DFT results

[PET-MAD-S 1.6 (machine-learned potential)] Mg2ZnO3 (I4/mmm), -2.4% uniaxial strain along [110]: strain energy Es = 4.328 meV atom⁻¹, tension-positive uniaxial stress = -6.362 GPa
[PBEsol] Ru3As2 (P-3m1): near-Fermi-level density of states (DOS, window half-width ≈ 0.2 eV) = 0.669 states/eV per atom
[rMS-RPBEl] Ga4PSb3 (R3m) (remark: doubtful: it includes the strain energy of another functional's geometry): formation energy from the elements = -0.15 eV per atom
[PBEsol] SrGeP₂O₈ (C2/m), uniaxial [010] strain of +1%: strain energy Es = 0.826 meV atom⁻¹, tension-positive uniaxial stress = 2.165 GPa
[r²SCAN+D3(BJ)] BaBi2O4 (C2/m), +1.2% biaxial strain in the (100) plane: strain energy Es = 1.298 meV atom⁻¹, average in-plane stress (tensile positive) = 0.873 GPa
[HSE06] Ba₂BiNbO₆ (R3̄), +2% isotropic strain within the (0001) plane: calculated Eg = 3.18 eV [experimental value: Ba2BiNbO6 (double perovskite, R-3): band gap = 2.8 eV (film, 300 K, UV-vis-NIR absorption)]
[PBEsol] BeZn₃SeS₃ (Pmm2): mean atomic volume = 18.6 Å3/atom
[r²SCAN] Ga₂O₃ (gallia) (R3m), -1% isotropic strain within the (0001) plane: mean atomic volume = 10.1 Å3/atom [experimental value: unstrained Ga2O3 (C2/m): volume = 10.44 Å³/atom (273 K, diffraction)]
[HSE06] MgFePt₂ (P4/mmm) (remark: doubtful: the run may have ended in a false, metastable or unconverged electronic or spin state): near-Fermi-level density of states (DOS, window half-width ≈ 0.4 eV) = 0.270 states/eV per atom, spin polarization P close to the Fermi level = -36.12 %, largest atomic spin magnetic moment = 3.689 μ_B
[PBEsol] La₃Y₃Zn₃Al₂Ga (Imm2): longitudinal sound speed in the polycrystalline material = 4.269 km s⁻¹, speed of sound (shear waves, polycrystal) = 2.422 km s⁻¹, Debye temperature from elastic constants = 277.5 K
[HSE06] ordered Mg₀.₅Hg₀.₂₅Zn₀.₂₅Se (P4̄m2): calculated direct band gap = 1.986 eV, direction-averaged hole mass mh (harmonic mean) = 0.400 mₑ
[GFN1-xTB (tight binding)] Ga2Al2As3Sb (C2): Debye temperature from elastic constants = 266.7 K
[r²SCAN] ordered MgSe₀.₂₅Te₀.₇₅ (R3m), -1.6% isotropic strain within the (0001) plane: lowest optical phonon frequency at Γ (imaginary shown as negative) = 31.17 1/cm, direction-averaged optical dielectric constant = 4.844, direction-averaged n(0) = 2.201, Δn (ne − no) = 0.005
[LDA] LaAgSeS (P3m1): formation energy from the elements = -1.32 eV per atom
[mBEEF] LaAlGe (lanthanum aluminum germanide) (P6/mmm), in the LaGaGe lattice: calculated Eg = 0.00 eV [experimental value: unstrained LaAlGe (body-centred tetragonal, LaPtSi type, I41md): band gap = 0 eV (metallic, no gap)]
[PBEsol] BaSrAg2Te2F2 (P4mm): lowest optical phonon frequency at Γ (imaginary shown as negative) = 44.81 1/cm, direction-averaged optical dielectric constant = 6.598, direction-averaged n(0) = 2.569
[PBEsol] Ba₂Zn₂SiPb (P6̄m2), applied [11̄00]–[112̄0] shear of +2.25%: lowest optical phonon frequency at Γ (imaginary shown as negative) = 28.29 1/cm
[PBEsol] PdCaF₆ (R3̄) (remark: without LO-TO splitting): top zone-centre optical mode = 586 1/cm
[PBEsol] ordered AuAlSe₁.₅S₀.₅ (P1) (remark: doubtful): direction-averaged optical dielectric constant = 9.922, direction-averaged n(0) = 3.150
[PET-MAD-S 1.6 (machine-learned potential)] Fr₂RbBiF₆ (Fm3̄m): formation energy from the elements = -2.85 eV per atom
[r²SCAN] HfPbGe₂O₈ (Cmm2): direction-averaged hole mass mh (harmonic mean) = 1.837 mₑ
[rVV10] BaMnSi (P4/nmm): lowest optical phonon frequency at Γ (imaginary shown as negative) = 59.86 1/cm
[r²SCAN] NaBaScWO₆ (F4̄3m): D_calc = 6.133 g/cm3, mean nearest-neighbour distance = 2.131 Å, a-axis lattice constant = 8.069 Å, ⟨d⟩ from the Sc site to its 6 NNs = 2.106 Å
[r²SCAN] Pt₃Al (R3̄m): mean atomic volume = 14.7 Å3/atom
[HSE06] CsSiS3 (P-1) (remark: doubtful: the cell's symmetry or starting geometry may have kept it from a lower structure): formation energy from the elements = -0.96 eV per atom
[HSE12] Sr2HFCl2 (P-4m2): me* = 0.50 mₑ
[PET-MAD-S 1.6+D3(BJ) (machine-learned potential)] ordered Mg₀.₂₅Zn₀.₅Cd₀.₂₅Te₀.₅Se₀.₅ (Pm): mean atomic volume = 27.6 Å3/atom
[PBEsol] PbAg₂SiS₃Se (P1): speed of sound (shear waves, polycrystal) = 1.541 km s⁻¹, Debye temperature from elastic constants = 183.8 K
[PBEsol] Ga₂Te₅ (digallium pentatelluride) (I4/m): calculated Eg = 0.73 eV [experimental value: Ga2Te5 (I4/m): smallest direct gap = 1.36 eV (film, optical absorption corrected for scattering)]
[LDA] PtCu2Al (I-4m2): near-Fermi-level density of states (DOS, window half-width ≈ 0.2 eV) = 0.334 states/eV per atom, Fermi-surface average of vF = 7.890 10⁵ m/s
[PBEsol] ordered In₀.₆Ga₀.₄P (I4̄m2) (remark: doubtful): direction-averaged optical dielectric constant = 11.28, mean phonon thermal conductivity κph at a temperature of 300 K = 37.53 W/m·K, basal-plane (⊥ c) lattice thermal conductivity at T = 300 K = 43.00 W/m·K, Tr(κL)/3 at 300 K with zero isotopic mass variance = 38.49 W/m·K, direction-averaged n(0) = 3.359
[EAM (force field)] Co₉Cu₂Pd (Immm): isotropic shear modulus μ (Hill approximation) = 55.83 GPa, E_Hill = 150.5 GPa, Γ-point frequency of the computational cell's topmost phonon branch = 297.4 1/cm, ΔH_mix relative to Co₃Pd (I4/mmm) and Co₃Cu (I4/mmm) = 3.143 meV atom⁻¹, Hill-averaged Poisson ratio = 0.348, longitudinal sound speed in the polycrystalline material = 5.132 km s⁻¹